First-principles data

- Ti2CuSb3 (space group P-4m2, No. 115), double counting: fixed, bands: pbesol, kelvin: 600: PBEsol+DMFT at 600 K with no U on the anions and a fixed double counting magnetic ions' share of the states at the poorer edge of the gap by DMFT, taken as 0 if there is no gap or a wide band sets it 0.00 %
- Cu4ZrSe4 (space group P2/m, No. 10): r²SCAN shear modulus 24 GPa, Young's modulus 65 GPa
- LaCoSb2 (space group P4/nmm, No. 129): r²SCAN formation energy -0.73 eV per atom
- PbTiO3 (space group R-3, No. 148): HSE06+D3 volume 14.7 Å³ per atom [measured: PbTiO3 (P4mm): volume 12.68 Å³/atom (298 K, diffraction)]